[r2SCAN] BaAuBSe3 [C2/m], at 6 GPa (remark: without LO-TO splitting): top optical phonon = 782 cm⁻¹
[PBEsol] MgLu3Y2 [P4/mmm, #123] (remark: without LO-TO splitting): top optical phonon = 207 cm⁻¹
[HSEsol] CsLaHgBr6 [P312], at 1 GPa (remark: without LO-TO splitting): top optical phonon = 176 cm⁻¹
[PBEsol] Ta3W2Ni [P4/mmm, #123] (remark: without LO-TO splitting): top optical phonon = 194 cm⁻¹
[GFN1-xTB (tight binding)] 1T-TiS2 [P-3m1, #164], +2% [11-20] uniaxial strain (remark: doubtful: it relaxed to a cell whose proportions differ from the given one's by over 8%; without LO-TO splitting): top optical phonon = 309 cm⁻¹
[r2SCAN] Cd2SnO4 [Pbam, #55], under biaxial strain of +2.4% in the (100) plane (remark: without LO-TO splitting): top optical phonon = 606 cm⁻¹
[AM05] WAs2 [P6_3/mmc, #194] (remark: without LO-TO splitting): top optical phonon = 338 cm⁻¹
[r2SCAN] Cd3ZnO4 [P-43m, #215], under biaxial strain of -0.5% in the (110) plane (remark: without LO-TO splitting): top optical phonon = 510 cm⁻¹
[PET-OMat-S (machine-learned potential)] SrTa2Pt2 [I4/mmm, #139] (remark: without LO-TO splitting): top optical phonon = 179 cm⁻¹
[PBEsol] MgPt2Al [P4/mmm, #123], same cell size and shape as MgAu2Al (remark: without LO-TO splitting): top optical phonon = 261 cm⁻¹
[GFN1-xTB (tight binding)] GaAs, [110]–[001] shear strain: +1.5% (remark: without LO-TO splitting): top optical phonon = 216 cm⁻¹ [observed: unstrained GaAs (F-43m): highest zone-centre phonon = 269.1 cm⁻¹ (polycrystal, 295 K, micro-Raman)]
[HSE06] MoB3 [R-3m, #166], under biaxial strain of +0.8% in the (0001) plane (remark: without LO-TO splitting): top optical phonon = 953 cm⁻¹
[PBEsol] Zr2MoCu [P4/mmm, #123], same cell size and shape as Zr2MoAu (remark: doubtful; without LO-TO splitting): top optical phonon = 208 cm⁻¹
[r2SCAN] Fe2Co3Pd [P4mm] (remark: without LO-TO splitting): top optical phonon = 282 cm⁻¹
[r2SCAN] VB2 [R-3m], +1.6% uniaxial strain along [0001] (remark: without LO-TO splitting): top optical phonon = 996 cm⁻¹
[r2SCAN] Ga4AlN5 [I-4] (remark: without LO-TO splitting): top optical phonon = 712 cm⁻¹